Simulation summary

w-boron nitride / PET-MAD-S 1.6 (machine-learned potential) / volume 6 Å³/atom; vs experiment: BN (F-43m): volume = 5.91 Å³/atom (diffraction)
Zr2N2S (P-3m1) / MS2 / volume 15 Å³/atom; vs experiment: volume = 14.43 Å³/atom (diffraction)
ordered Mg0.5Zn0.5O (P-4m2), (100) plane strained biaxially by -0.8% / PW91 / volume 12 Å³/atom
CSi3 (Fmm2) / DFT (PBEsol) / volume 15 Å³/atom
zirconium nickel tin half-Heusler / PET-MAD-S 1.6 (machine-learned potential) / volume 19 Å³/atom; vs experiment: volume = 19.04 Å³/atom (diffraction)
rutile-type iridium oxide / r2SCAN meta-GGA / volume 11 Å³/atom; vs experiment: volume = 10.68 Å³/atom (diffraction)
PtCu2Ni (F-43m) / DFT (PBEsol) / volume 12 Å³/atom
NaCl-type silver chloride / r2SCAN meta-GGA / volume 21 Å³/atom; vs experiment: volume = 21.33 Å³/atom (diffraction)